r2SCAN+rVV10 predicts that Cr2SnTe5 in P3 (remark: the magnetic order is undecided) has a largest site-resolved magnetic moment of 3.27 μ_B, a spontaneous magnetization of 0.30 T, an unsigned degree of spin polarisation at E_F of 18 % and a magnetic energy difference ΔE = E_other − E_FM (lowest-energy other order) of 0.0 meV per magnetic atom. r2SCAN+rVV10 predicts that Sb2Sn2Zn in P3m1 has a cell volume per atom of 29.1 A^3/atom. r²SCAN gives LaNaO6ReTc in R3 a calculated density of 7.51 g/cc and a cohesive energy of the solid of 5.83 eV/atom. r2SCAN+rVV10 gives WS2 in P-6m2 (remark: the crystal is unstable) an energy release (−ΔE) on reactive uptake of O2 of 4.44 eV per molecule. r2SCAN+rVV10 predicts that CCu3LaO5 in C2/m has a net magnetization of 0.00 μB/atom. r²SCAN predicts that the (011) face of CMnMo in Pmn2_1 has a surface energy of 2.36 J m⁻². r2SCAN+rVV10 gives GeNb2O7 in C2 an enthalpy of formation of -2.56 eV/atom. Experiment gives Ga2O3 (C2/m) a volume of 10.44 Å³/atom (273 K, diffraction). r2SCAN+U predicts that alpha-Ga2O3 in R-3c has a cell volume per atom of 9.6 A^3/atom. r2SCAN+rVV10 gives AlV3 in Pm-3n a calculated density of 5.44 g/cc, a cohesive energy of the solid of 4.80 eV/atom and a DOS at the Fermi level of 1.178 per eV per atom. r2SCAN+rVV10 gives As5LaW2 in P4/mmm a cell volume per atom of 19.0 A^3/atom. r²SCAN gives Ag3Ba3V4 in R3m an enthalpy of formation of 0.32 eV/atom. r2SCAN+rVV10 predicts that Ag4Te4W in P-1 has a cell volume per atom of 23.9 A^3/atom. r²SCAN predicts that the (100) surface of LiGaSiSe4 in I222 has a surface energy of 0.06 J m⁻². r²SCAN gives AcPtBi in P63/mmc an enthalpy of formation of -1.07 eV/atom. r2SCAN+rVV10 gives B24C3O2 in Cm a cell volume per atom of 7.2 A^3/atom. As measured, O7V3 (C2/c) has a formation enthalpy of -2327.9 kJ/mol (298 K). r2SCAN+U gives O7V3 in C2/c an enthalpy of formation of -2.35 eV/atom. r²SCAN gives Al2GaIr4 in I4/mmm an enthalpy of formation of -0.64 eV/atom. r2SCAN+rVV10 predicts that AsHfMg2 in Pmm2 has a calculated density of 5.97 g/cc, an E_compound − E_competing phases of 76 meV/atom, a cohesive energy of the solid of 3.87 eV/atom and a DOS at the Fermi level of 0.35 per eV per atom. r2SCAN+rVV10 gives KO8V3 in P2_1/m a net magnetization of 0.00 μB/atom. r2SCAN+rVV10 gives AgCuFe2Te4 in I-4 a calculated bandgap energy of 0.29 eV. r2SCAN+DMFT at 600 K with a fixed double counting, paramagnetic gives BCoMn in Pnma (double counting: fixed, bands: r2scan, kelvin: 600) an E_g (DMFT, paramagnetic) of 0.0 eV and an instantaneous on-site magnetic moment m_inst (DMFT) of 2.68 μ_B. r²SCAN gives ScMo2N3 in C2/m a calculated density of 7.07 g/cc, an E_compound − E_competing phases of -21 meV/atom, a cohesive energy of the solid of 6.06 eV/atom and a DOS at the Fermi level of 0.15 per eV per atom. r2SCAN+rVV10 predicts that O5SiSnZn in Pnma has a net magnetization of 0.00 μB/atom. r2SCAN+U predicts that Cr3Li11O18Ti4 in C2/m has a K_0 of 124 GPa. r²SCAN gives Co2CuInNiTi2Zn in P4/nmm a calculated density of 8.01 g/cc, an E_compound − E_competing phases of 13 meV/atom, a cohesive energy of the solid of 4.20 eV/atom and a DOS at the Fermi level of 0.47 per eV per atom. r2SCAN+rVV10 predicts that MgMo2Se6W in Imm2 has a calculated minimum direct band gap of 0.24 eV. HSE06+D3 gives ClN3 in Pbcm a net magnetization of 0.00 μB/atom. r2SCAN+rVV10 gives Cr2IrSe5 in Pm an enthalpy of formation of -0.62 eV/atom. r²SCAN gives Bi4Cu2Sn2Sr in P2_1/m a cell volume per atom of 28.6 A^3/atom. r²SCAN gives HfMnMo2 in P4/nmm a net magnetization of 0.00 μB/atom. r²SCAN gives the (100) face of La4Li6O24SrV8 in P2 a surface energy of 1.08 J m⁻². r²SCAN gives the (211) face of BeMn2 in I4/mcm a surface energy of 2.15 J m⁻².